First-principles data

compound; space group; system; functional; remark; result; experiment
B2 CoFe; -; -; EAM (force field); -; cell volume per atom 11.4 Å³/atom; volume 11.66 Å³/atom (diffraction)
SeS2; C2; C2 order with 33% unlike pairs; LDA; -; cell volume per atom 21.5 Å³/atom; -
Fe4VC2P; No. 140; -; GGA-PBE; -; maximum local spin moment 1.030 μ_B; -
ordered Mg0.75Cd0.25CuO2; No. 6; -; MACE-MPA-0 (machine-learned potential); -; "G_Hill 24.18 GPa; VRH Young's modulus 67.36 GPa"; -
La2ScTaO7; Cmmm; -; GGA-PBE; doubtful; hole conductivity effective mass (directional harmonic mean) 1.497 m_e; -
Mo2Co; No. 225; under an applied pressure of 1.5 GPa; r2SCAN+rVV10; -; calculated bandgap 0.00 eV; -
ordered AlP0.25Sb0.75; No. 115; shear strain of +3% between the [001] and [110] directions; GGA-PBEsol; -; "strain energy E_s 2.978 meV per atom; shear stress τ 1.185 GPa"; -
HfVSi2; No. 166; -; r²SCAN; -; "ρ 7.689 g/cm^3; average nearest-neighbor distance 2.525 Å; unit cell dimension a 4.051 Å; lattice constant c 13.02 Å; avg. NN distance at the V site (6 neighbors) 2.451 Å"; -
InGaAl4N6; P3m1; -; HSE06@PBE; -; calculated bandgap 2.62 eV; -
CsKAgAuCl6; No. 131; -; GGA-PBEsol; -; density of states N(E) averaged over approximately E_F ± 0.4 eV 0.206 states/eV per atom; -
Bi5PSe3Te3; No. 156; -; GFN1-xTB (tight binding); -; "C44 24.69 GPa; VRH Poisson's ratio 0.378"; -
CoNiSi4; No. 123; -1.5% biaxial strain parallel to (001); GFN1-xTB (tight binding); without LO-TO splitting; ω_max(Γ) 365 cm-1; -
InGaAlP3; P3m1; -; GGA-PBEsol; -; formation energy -0.37 eV atom⁻¹; -
Ga3PAs2; P3m1; -; GGA-PBE; -; calculated bandgap 0.44 eV; -
ordered CdSe0.5Te0.5; No. 156; -1.5% biaxial strain parallel to (0001); PBE+D3; without LO-TO splitting; ω_max(Γ) 179 cm-1; -
MoTe2; -; 2D sheet, ΔL/L_0 = +1.5% along the in-plane direction orthogonal to a shortest lattice vector, other dimensions clamped; PW91; -; calculated bandgap 0.00 eV; -
CoPd; Imma; -; GGA-PBE; -; cell volume per atom 13.3 Å³/atom; -
Zn3SSeTe; No. 156; +0.75% biaxial strain parallel to (0001); GLLB-SC; -; calculated min. direct gap 0.875 eV; -
WTe2; -; 2D sheet; GGA-PBEsol; -; E_vac − E_F 4.43 eV; -
ordered In0.6Al0.4P; No. 119; +1% biaxial strain parallel to (001); PET-OMat-S (machine-learned potential); -; "strain energy E_s 1.432 meV per atom; average in-plane stress (tensile positive) 0.936 GPa"; -
CaTaCo5Ni5; No. 35; -; GGA-PBE; -; net magnetization 0.64 μ_B/atom; -
CdAuP3; No. 12; -1% biaxial strain parallel to (010); SevenNet-0 (machine-learned potential); -; cell volume per atom 20.3 Å³/atom; -
Sc2Ni2SnS; No. 160; +1% biaxial strain parallel to (0001); LDA; doubtful; density of states N(E) averaged over approximately E_F ± 0.2 eV 0.126 states/eV per atom; -
B1 LiCl; -; -1% biaxial strain parallel to (110); GGA-PBEsol; -; "lowest Γ-point phonon frequency excluding acoustic modes (imaginary reported as negative) 211.3 cm-1; mean electronic dielectric constant ε_∞ 3.102; polarization-averaged long-wavelength refractive index 1.761"; "unstrained LiCl (NaCl type, Fm-3m): refractive index 1.662 (at 589 nm, 291 K); unstrained LiCl (rocksalt, Fm-3m): electronic permittivity 2.7 (long-wavelength electronic)"
Ag3In3Sn2; No. 25; under an applied pressure of 4 GPa; GGA-PBEsol; -; density of states N(E) averaged over approximately E_F ± 0.2 eV 0.357 states/eV per atom; -
mitrofanovite Pt3Te4; R-3m; +1% biaxial strain in the (0001) plane; PBE+D3(BJ); -; strain along the (0001) plane normal -1.155 %; -
Ge3Si; P-4m2; -; revPBE; -; "C44 65.01 GPa; VRH Poisson's ratio 0.178; theoretical Vickers hardness (H_v, empirical model) 7.751 GPa; polycrystalline longitudinal elastic wave velocity v_l 5.548 km s⁻¹; v_t (polycrystal) 3.473 km s⁻¹; Debye temperature derived from elastic moduli 394.8 K"; -
PbZnSSe; No. 156; uniaxial strain ∥ [1-100]: +0.75%; PBE+D3(BJ); -; cell volume per atom 25.3 Å³/atom; -
ordered In0.75Ga0.25Te0.5S0.5; No. 156; +1.5% biaxial strain in (0001), no Poisson relaxation; optB88-vdW; -; calculated bandgap 0.19 eV; -
CsRbSnF6; No. 156; -; LDA; -; formation energy -2.90 eV atom⁻¹; -
Na2O; Fm-3m; +2.4% uniaxial strain along [111]; B3LYP; -; calculated bandgap 3.64 eV; -
Pb3GeSn2; No. 156; under an applied pressure of 2 GPa; GGA-PBE; -; cell volume per atom 35.6 Å³/atom; -